Computed values

* half-Heusler ZrNiGe (F-43m): PBE lowest zone-center optical phonon frequency (negative if imaginary) 208.1 cm^-1
* B1 ZrN, ε_biax = -2% in the (001) plane: PBE V/N 12 Å³ per atom [lab value: unstrained ZrN (Fm-3m): volume = 11.99 Å³/atom (diffraction)]